First-principles data

Calculations on Ge$_{2}$SnMgO$_{4}$ [P4mm] with HSE06@PBE yield a computed direct gap E$_{g}$,dir of 2.615 eV. Calculations on CSi$_{3}$ [P$\bar{4}$m2] with RPBE yield a density of states within about 0.2 eV of the Fermi energy of 0.107 states/eV per atom. Calculations on Pb2HfTiO6 [Amm2] with MACE-MPA-0 (machine-learned potential) yield a frequency of the lowest Γ-point optical mode (negative values denote imaginary frequencies) of -66.14 cm^-1. Calculations on Ti3Si3N8 [P-6] with PET-OMAD-S+D3(BJ) (machine-learned potential) yield a frequency of the lowest Γ-point optical mode (negative values denote imaginary frequencies) of 111.6 cm^-1. When GaP (F-43m) is measured, the static permittivity is 10.75. Calculations on zinc-blende GaP [F-43m] with PBEsol yield a low-frequency dielectric constant of 12.6. With PBE, we obtain for InGaO3 [R3m] an E$_{form}$ of -1.18 eV atom⁻¹. Calculations on Al$_{2}$Ga$_{2}$P$_{3}$As [Pm] (under uniaxial strain of -1.6% in the [100] direction) with HSE06@PBE yield a computed VBM–CBM gap of 1.86 eV. Measurements on SnO (P4/nmm) find a bulk modulus of 35 GPa. Calculations on SnO [Fm-3m] with WC yield an incompressibility of 112 GPa. With PBEsol, we obtain for SiO2 [P1] (remark: doubtful) a hole effective mass (harmonic mean over directions) of 4.629 mₑ. Calculations on dolomite-type SrB$_{2}$SnO$_{6}$ ((0001)-plane biaxial strain: +3%) with SCAN yield a computed VBM–CBM gap of 3.93 eV. When unstrained LiO (P63/mmc) is measured, the optical gap is 3.0 eV (powder, 295 K, UV/Vis diffuse reflectance). With PBE0@PBE, we obtain for hexagonal LiO [P63/mmc] (-1.5% biaxial strain in the (0001) plane) a computed VBM–CBM gap of 5.16 eV. With PBE+D3(BJ), we obtain for W$_{2}$MoS$_{6}$ [Cm] ((001) in-plane biaxial strain of +2.4%, no out-of-plane cell relaxation) (remark: doubtful) an electron effective mass of 0.58 mₑ. Calculations on TaNb3O8 [P2/m] with SevenNet-l3i5 (machine-learned potential) yield a G$_{VRH}$ of 72.31 GPa and an E$_{Hill}$ of 194.0 GPa. Calculations on Sc$_{5}$InN$_{6}$ [C2/m] with PBEsol yield a hole effective mass (harmonic mean over directions) of 0.457 mₑ. Calculations on B20 CoSi ((001)-plane biaxial strain: +1%) with PBE yield a frequency of the lowest Γ-point optical mode (negative values denote imaginary frequencies) of 179.5 cm^-1. With PBE, we obtain for L10 PdPt an atomic volume of 15.4 Å³/atom. Calculations on PtPd$_{2}$GaAl$_{2}$ [Cmmm] with PBE yield a DOS at E$_{F}$ of 0.317 states/eV per atom. Calculations on ordered Zr$_{0.75}$Ti$_{0.25}$O$_{2}$ [I$\bar{4}$2m] with PBE yield a lattice parameter a of 5.070 Å, a lattice parameter c of 10.56 Å, a ρ of 5.499 g/cc, an average nearest-neighbour interatomic distance of 1.988 Å, a shortest bond length from Ti to its first coordination sphere of 1.859 Å and a longest Ti bond length in the first coordination shell of 1.859 Å. With PBE+D3, we obtain for cubic CsHgCl$_{3}$ an E$_{form}$ of -1.32 eV atom⁻¹. With PBE, we obtain for HgZnSTe [R3m] (4 GPa) a lattice parameter a of 4.204 Å, a lattice parameter c of 20.45 Å, a ρ of 6.774 g/cc, an average nearest-neighbour interatomic distance of 2.438 Å, a shortest bond length from Te to its first coordination sphere of 2.589 Å and a longest Te bond length in the first coordination shell of 2.768 Å. With optB88-vdW, we obtain for W$_{2}$Nb$_{2}$SeTe$_{7}$ [Pm] an E$_{form}$ of -0.26 eV atom⁻¹. With SevenNet-0 (machine-learned potential), we obtain for Ga$_{2}$Al$_{2}$N$_{3}$As [P3m1] (applied [0001]–[1$\bar{1}$00] shear of +3.6%) a strain energy E$_{s}$ of 1.884 meV/atom and a stress in shear of 1.249 GPa. With HSE06@PBE, we obtain for a 2D sheet of HfZr$_{3}$Se$_{6}$S$_{2}$ an E$_{vac}$ − E$_{CBM}$ of 4.80 eV. Calculations on LiNb2O5 [Cmmm] (+0.75% uniaxial strain along [010]) with MACE-MPA-0 (machine-learned potential) yield a strain energy E$_{s}$ of 0.147 meV/atom and a uniaxial stress (tension positive) of 0.489 GPa. Calculations on MnCoPtNi [Pmmm] with PBEsol yield a ρ of 12.87 g/cc, an average nearest-neighbour interatomic distance of 2.543 Å, a lattice parameter a of 3.582 Å, a lattice parameter b of 3.610 Å, a lattice parameter c of 3.669 Å and a mean bond length between the Mn site and its 12 nearest neighbours of 2.560 Å. With PBEsol, we obtain for ordered Hf$_{0.25}$Zr$_{0.75}$O$_{2}$ [Amm2] a ρ of 7.285 g/cc, an average nearest-neighbour interatomic distance of 2.071 Å, a lattice parameter a of 3.579 Å, a lattice parameter b of 7.155 Å, a lattice parameter c of 10.33 Å and a mean bond length between the Hf site and its 8 nearest neighbours of 2.204 Å. With PBE+D3(BJ), we obtain for TaW$_{2}$MoSe$_{8}$ [Pmm2] an atomic volume of 20.1 Å³/atom. In the lab, Fe3Sn (D0_19, P63/mmc) shows an ordered moment of 2.27 μB (for Fe, 77 K). With PBEsol, we obtain for Fe3Sn [Fm-3m] a density of states within about 0.2 eV of the Fermi energy of 0.887 states/eV per atom, a Fermi-surface average of v$_{F}$ of 3.301 10⁵ m/s, a spin polarisation in the vicinity of the Fermi level of -42.52 % and a maximum local spin moment of 2.625 Bohr magnetons. Calculations on LaYSc$_{2}$O$_{6}$ [Cm] (under uniaxial strain of +0.75% in the [100] direction) with PBEsol yield an atomic volume of 13.1 Å³/atom. Calculations on ordered Hf$_{0.5}$Zr$_{0.5}$O$_{2}$ [I$\bar{4}$m2] with HSE06@PBE yield a computed VBM–CBM gap of 6.04 eV. With GLLB-SC, we obtain for cubic K$_{2}$SnBr$_{6}$ a computed direct gap E$_{g}$,dir of 2.713 eV. With HSE03, we obtain for GeZrO$_{3}$ [Amm2] a computed direct gap E$_{g}$,dir of 3.982 eV.